First-principles data

When the bismuth gallium oxide BiGaO3 in #14 is calculated with GGA-PBEsol, the calculated widest gap near the Fermi level is 3.134 eV and the calculated gap between filled and empty levels is 3.134 eV.
We ran HSE on a K-on-Cs substitution in cesium chloride CsCl2 in #139 (1/10 substitution) and found that its calculated widest gap near the Fermi level is 4.102 eV and its calculated gap between filled and empty levels is 4.102 eV.
We ran HSE on a neutral I vacancy in AgGa2S3I in #1 (35-site supercell) and found that its calculated widest gap near the Fermi level is 1.371 eV, its calculated gap between filled and empty levels is 0.962 eV, its net spin moment of the cell is 1 μB and its largest spin moment on one atom is 0.200 μB.
When the potassium sodium indium antimonide K2NaInSb2 in #64 is calculated with vdW-DF-cx, the calculated widest gap near the Fermi level is 0.652 eV and the calculated gap between filled and empty levels is 0.652 eV.
We ran optB88-vdW on the barium strontium oxide BaSr3O4 in #65 and found that its calculated widest gap near the Fermi level is 2.778 eV and its calculated gap between filled and empty levels is 2.778 eV.
When a Pb-on-In substitution in ZrAuIn intermetallic in #216 (1/8 substitution) is calculated with GGA-PBEsol, the calculated widest gap near the Fermi level is 0.462 eV and the calculated gap between filled and empty levels is 0.000 eV.
We ran WC on a Cu-on-Ni substitution (next to 4 C) in CsNiC2N2Cl in #139 (1/4 substitution) (remark: doubtful) and found that its calculated widest gap near the Fermi level is 0.353 eV and its calculated gap between filled and empty levels is 0.121 eV.
We ran r2SCAN+D3(BJ) on a S-on-Cl substitution in Fr2SiCl6 in #225 (1/24 substitution) and found that its calculated widest gap near the Fermi level is 2.632 eV.
When a Ba-on-Sr substitution in strontium tin oxide Sr2SnO4 in #64 (1/8 substitution) is calculated with Hartree-Fock, the calculated widest gap near the Fermi level is 12.88 eV and the calculated gap between filled and empty levels is 12.88 eV. In experiments on undoped Sr2SnO4 (Cmce), the optical gap is 4.6 eV (roughly, at an unstated temperature, by optical absorption).
When YAlGeO5 in Pbam is calculated with r2SCAN0, the calculated widest gap near the Fermi level is 7.318 eV and the calculated gap between filled and empty levels is 7.318 eV.
When a neutral O vacancy (4-fold site) in hafnium vanadium oxide HfVO4 in #13 (24-site supercell) is calculated with SCAN0 (remark: doubtful), the calculated widest gap near the Fermi level is 1.833 eV.
When a P-on-Te substitution (site 3 of 5) in gallium telluride Ga7Te10 in #155 (1/20 substitution) is calculated with TM, the calculated widest gap near the Fermi level is 0.934 eV and the calculated gap between filled and empty levels is 0.000 eV.
We ran M05-2X on the yttrium indium selenide YInSe3 in #156 and found that its calculated widest gap near the Fermi level is 4.026 eV and its calculated gap between filled and empty levels is 4.026 eV.
We ran SOGGA11 on Rb3Ag3SbSe8 in #1 (middle impurity pair) and found that its calculated widest gap near the Fermi level is 0.772 eV and its calculated gap between filled and empty levels is 0.772 eV.
We ran HSE on Bi2Si3O9 in #176 and found that its calculated widest gap near the Fermi level is 5.100 eV and its calculated gap between filled and empty levels is 5.100 eV.
We ran HSE on neutral antisite Rh on the Na sublattice (site 2 of 2) in sodium lithium rhodium chloride Na2LiRhCl6 in #146 (30-site supercell) and found that its calculated widest gap near the Fermi level is 2.113 eV, its calculated gap between filled and empty levels is 2.113 eV, its net spin moment of the cell is 2 μB and its largest spin moment on one atom is 0.793 μB.
When YScO4 in Cm is calculated with PBEsol+SOC, the calculated widest gap near the Fermi level is 3.541 eV and the calculated gap between filled and empty levels is 3.541 eV.
When Cd2Zn4S3Se3 in #6 is calculated with GGA-PBEsol, the calculated widest gap near the Fermi level is 1.049 eV and the calculated gap between filled and empty levels is 1.049 eV.
We ran HSE on Cd substituting for Mg in orthorhombic MgGeN2 in Pna21 (12.5% Cd) and found that its calculated widest gap near the Fermi level is 3.850 eV and its calculated gap between filled and empty levels is 3.850 eV. In the lab, MgGeN2 (Pna21) shows a band gap of 4.28 eV (film, optical transmittance).
When a neutral Cl vacancy in KTlCl2 in P4/mmm (32-atom cell) is calculated with HSE, the calculated widest gap near the Fermi level is 2.801 eV and the calculated gap between filled and empty levels is 0.000 eV.
When a Ni-on-Ta substitution in barium strontium tantalum oxide Ba3SrTa2O9 in #164 (1/4 substitution) is calculated with GGA-PBEsol, the calculated widest gap near the Fermi level is 1.804 eV and the calculated gap between filled and empty levels is 0.000 eV.
When O substituting for N (next to 1 Al and 5 Sc) in YSc3Al2N6 in Cm (4.17% O) is calculated with r²SCAN, the calculated widest gap near the Fermi level is 0.990 eV and the calculated gap between filled and empty levels is 0.000 eV.
When Ag substituting for Mg in Mg4P6N12S in I-43m (12.5% Ag) is calculated with r2SCAN+D3(BJ)-ATM, the calculated widest gap near the Fermi level is 4.834 eV and the calculated gap between filled and empty levels is 0.000 eV.
When the indium gallium aluminum nitride InGa3Al4N8 in #1 is calculated with HSE, the calculated widest gap near the Fermi level is 3.220 eV and the calculated gap between filled and empty levels is 3.220 eV.